{"formula": "Sr3Ge2O7", "sg": "I4/mmm, No. 139", "xc": "PBE", "volume [Å³/atom]": 12.6}
{"formula": "Y2C", "sg": "Fd-3m", "xc": "r2SCAN+rVV10", "largest atomic moment [μB]": 0.04, "magnetisation [T]": 0.08, "size of the spin polarisation at Fermi level [%]": 12, "lead of parallel spins over the best other order [meV per magnetic atom]": 11}
{"formula": "HgPdO2", "sg": "C2/m, No. 12", "xc": "HSE06", "calculated band gap [eV]": 1.89}
{"formula": "HoBi2O4I", "sg": "P4/mmm, No. 123", "xc": "PBE", "shear modulus [GPa]": 36, "Young's modulus [GPa]": 92}
{"formula": "Heusler Ru2CrGe", "xc": "r2SCAN", "net moment [μB/atom]": 0.00}
{"formula": "MgZrS2", "sg": "P3m1, No. 156", "xc": "r2SCAN", "energy of formation [eV/atom]": -1.73}
{"formula": "rhombohedral SbI3", "sg": "R-3", "xc": "rev-vdW-DF2", "net moment [μB/atom]": 0.00}
{"formula": "RbPO3", "sg": "Pnma", "xc": "DD-r2SCANH with spin-orbit coupling", "excess of the least direct gap over the band gap by DD-r2SCANH [eV]": 0.00}
{"formula": "Eu9O6N2Cl2", "sg": "R-3m, No. 166", "xc": "PBE", "net moment [μB/atom]": 3.21}
{"formula": "KTh2Se6", "sg": "Immm", "xc": "r2SCAN+rVV10", "net moment [μB/atom]": 0.00}
{"formula": "U4BC3", "sg": "C2/m, No. 12", "case": "temperature: 1600", "xc": "PET-OMat", "difference between the largest and the smallest expansion along the cell's axes, from 300 K to 1600 K, in dynamics under a universal potential [10⁻⁶/K]": 2.7}
{"formula": "clinocervantite (SbO2)", "case": "non-spin-polarized", "xc": "r2SCAN", "volume [Å³/atom]": 12.9, "expt.": "SbO2 (C2/c): volume = 12.66 Å³/atom (diffraction)"}
{"formula": "TlCdI3", "sg": "Pnma, No. 62", "xc": "r2SCAN", "calculated least direct gap [eV]": 2.65}
{"formula": "Ba2LuO3Cl", "sg": "P4/nmm, No. 129", "xc": "r2SCAN", "net moment [μB/atom]": 0.00}
{"formula": "SbBO3", "sg": "Pc, No. 7", "xc": "HSE06", "calculated band gap [eV]": 4.41}
{"formula": "TaCrGe", "sg": "P-62m, No. 189", "xc": "r2SCAN", "volume [Å³/atom]": 15.2}
{"formula": "ThPtSn", "sg": "F-43m", "xc": "r2SCAN", "density [g/cm³]": 11.55, "energy above competing phases [meV/atom]": -110, "cohesive energy [eV/atom]": 6.14}
{"formula": "LiCo(SO4)2", "sg": "P-4", "xc": "r2SCAN+U", "density [g/cm³]": 2.45, "energy above competing phases [meV/atom]": 64}
{"formula": "MgFeNi6H2", "sg": "Fm-3m, No. 225", "xc": "r2SCAN", "net moment [μB/atom]": 0.56}
{"formula": "TiSi5O12", "sg": "P1, No. 1", "xc": "r2SCAN", "volume [Å³/atom]": 17.1}
{"formula": "CaMgAgAu", "sg": "F-43m", "xc": "r2SCAN", "volume [Å³/atom]": 21.0}
{"formula": "Rb2CrI2Cl2", "sg": "Cmce", "xc": "r2SCAN+rVV10", "volume [Å³/atom]": 33.1}
{"formula": "Cs3BeHBr4", "sg": "C2/m, No. 12", "xc": "HSE06+D3", "energy of formation [eV/atom]": -1.52}
{"formula": "Tl2MnO3", "sg": "P1", "xc": "r2SCAN+U", "density [g/cm³]": 7.62}
{"formula": "K2TeI4", "sg": "P4/mmm, No. 123", "xc": "r2SCAN", "net moment [μB/atom]": 0.00}
{"formula": "Na11Ni5O16", "sg": "Cm, No. 8", "xc": "r2SCAN+U", "density [g/cm³]": 4.10, "energy above competing phases [meV/atom]": 87}
{"formula": "Sc2Mn2Co3Ni", "sg": "P-4m2, No. 115", "xc": "r2SCAN", "lead of parallel spins with both orders on one structure [meV per magnetic atom]": 69.5, "change of the lead of parallel spins for each 1% more volume [meV per magnetic atom]": -1.98, "excess volume of parallel spins over the opposed order [%]": -1.30, "size of the moments with parallel spins over that in the opposed order": 1.02}
{"formula": "BaFe4O7", "sg": "P-31c, No. 163", "xc": "r2SCAN linear response, mean field", "mean-field Néel temperature by linear response [K]": 1348}
{"formula": "CsPtO3", "sg": "P63/mmc, No. 194", "xc": "vdW-DF3-opt2", "energy of formation [eV/atom]": -1.01}
{"formula": "LaGaN2", "sg": "I-42d", "xc": "r2SCANh", "volume [Å³/atom]": 14.4}
{"formula": "CsLaCdTe3", "sg": "Cmcm, No. 63", "xc": "HSEsol", "calculated least direct gap [eV]": 2.37, "density [g/cm³]": 5.42, "energy above competing phases [meV/atom]": -17, "expt.": "density = 5.404 g/cm³ (orthorhombic, calculated from X-ray cell)"}
{"formula": "K2W3Mo3Te6", "sg": "P-6", "xc": "r2SCAN+rVV10", "density [g/cm³]": 7.54, "energy above competing phases [meV/atom]": -2, "cohesive energy [eV/atom]": 4.77}